Simulation summary

When the (100) surface of CaScSe2 [P4/nmm] (9.9 Å film) is calculated with hybrid DFT (HSE06), the work function is 2.70 eV. We ran HSE12s on Hg at the Ga position (site 2 of 3) in Ag$_3$Ga$_2$AlSe$_6$ [I$\bar{4}$] (site fraction 1/4) and found that its computed largest energy gap near the Fermi level is 1.658 eV and its computed electronic gap between occupied and empty levels is 0.000 eV. We ran hybrid DFT (HSE06) on Ga at the In position in ScNi$_9$In$_2$ [C2/m] (site fraction 1/6) (remark: doubtful: the cell isn't fully relaxed) and found that its DOS within ~0.4 eV of E$_F$ is 0.335 states/eV per atom, its spin polarization near the Fermi level is -12.63 %, its total magnetic moment per cell is 18.72 μ_B and its maximum atom-resolved spin moment is 0.890 μ_B. When Ba3LaO4 [P-1] is calculated with WC, the DOS within ~0.4 eV of E$_F$ is 0.222 states/eV per atom. When the (10-10) surface of Ni2InGa2 [P-3m1] (11.0 Å film) is calculated with hybrid DFT (HSE06), the DOS within ~0.2 eV of E$_F$ is 0.332 states/eV per atom. When a (11$\bar{2}$0)-oriented surface of NaGeBiTe$_3$ [P3m1] (slab thickness = 4.3 Å) is calculated with DFT (r2SCAN), the ionisation energy is 4.75 eV. We ran HISS on a (100)-oriented surface of SrO$_2$ [Immm] (slab thickness = 14.7 Å) and found that its computed smallest valence-to-conduction band gap at the same k-point is 4.124 eV. We ran DFT (LDA) on ordered Be$_2$Hf$_{0.5}$Zr$_{0.5}$ [C2/m] and found that its DOS within ~0.4 eV of E$_F$ is 0.653 states/eV per atom. We ran DFT-PBEsol on a (110)-oriented surface of Ti$_4$RuAg [P4/mmm] (slab thickness = 6.4 Å) and found that its work function is 4.17 eV. We ran DFT-PBEsol on a neutral Ti-site vacancy in Ti$_3$TaN [Pm$\bar{3}$m] (40-atom host supercell) and found that its DOS within ~0.4 eV of E$_F$ is 0.770 states/eV per atom. We ran rev-vdW-DF2 on MoCo$_8$ [I4/mmm] (remark: doubtful) and found that its DOS within ~0.2 eV of E$_F$ is 1.312 states/eV per atom, its spin polarization near the Fermi level is -49.95 % and its maximum atom-resolved spin moment is 1.209 μ_B. We ran hybrid DFT (HSE06) on a (100)-oriented surface of LiRuO$_3$ [Pnma] (slab thickness = 10.3 Å) and found that its work function is 5.27 eV. When a substitutional Br impurity at the Te site (Br_Te) in cubic Ir2AuTe4 [Fd-3m, no. 227] (1 in 32) is calculated with DFT (r2SCAN), the DOS within ~0.4 eV of E$_F$ is 0.351 states/eV per atom. We ran rMS-RPBEl on N at the O position in CaOF [C2/m] (site fraction 1/8) (remark: doubtful: it includes the strain energy of another functional's geometry) and found that its ΔE$_{sub}$ is 3.15 eV. We ran DFT (r2SCAN) on Ti at the Hf position (site 3 of 3) in Hf$_5$N$_2$ [P$\bar{1}$] (site fraction 1/20) and found that its DOS within ~0.4 eV of E$_F$ is 0.524 states/eV per atom. When Pb at the Na position in CsRbNa$_2$S$_2$ [P4mm] (site fraction 1/8) is calculated with hybrid DFT (HSE06), the computed largest energy gap near the Fermi level is 1.470 eV, the computed electronic gap between occupied and empty levels is 0.661 eV, the total magnetic moment per cell is 1 μ_B and the maximum atom-resolved spin moment is 0.254 μ_B. When Zn$_2$HfSnO$_6$ [P2$_1$/c] is calculated with DFT (r2SCAN) (remark: doubtful), the directional harmonic mean hole mass ⟨1/m$_h$*⟩⁻¹ is 1.560 mₑ. We ran SG4 on neutral antisite Al on the C sublattice (next to 6 Nb) in TiNb$_5$Al$_2$C$_4$ [P$\bar{3}$m1] (48-atom host supercell) and found that its DOS within ~0.4 eV of E$_F$ is 0.308 states/eV per atom. We ran r2SCAN+rVV10 on double perovskite NaLa$_2$RuO$_6$ (remark: not the ground state) and found that its maximum atom-resolved spin moment is 1.764 μ_B. In the lab, it shows an ordered moment of 1.87 μB (monoclinic double perovskite, for Ru, 4 K, neutron powder diffraction). When a (100)-oriented surface of BaAg$_2$Al$_2$ [I4/mmm] (slab thickness = 6.7 Å) is calculated with MACE-MPA-0 (machine-learned potential), the E$_{surf}$ is 0.64 J m⁻². We ran r2SCAN+rVV10 on Se substituting for Br (4-fold site) in Na2FeBr4 [Cmmm] (1 in 16) and found that its total magnetic moment per cell is 17 μ_B and its maximum atom-resolved spin moment is 3.721 μ_B. We ran DFT (r2SCAN) on a (10$\bar{1}$1)-oriented surface of Ir$_4$Ni [R$\bar{3}$m] (slab thickness = 4.6 Å) and found that its mean distance to the closest neighbouring atom is 2.502 angstrom, its slab thickness between the outermost nuclei is 4.034 angstrom and its minimum interatomic distance is 2.465 angstrom. We ran DFT-PBEsol on Co$_2$Pt [Pnma] and found that its DOS within ~0.4 eV of E$_F$ is 1.104 states/eV per atom, its spin polarization near the Fermi level is -51.78 % and its maximum atom-resolved spin moment is 1.802 μ_B. We ran DFT (r2SCAN) on Pb$_6$S$_5$ [C2/m] and found that its lattice parameter a is 7.186 angstrom, its lattice parameter b is 12.46 angstrom and its c-axis lattice parameter is 7.238 angstrom.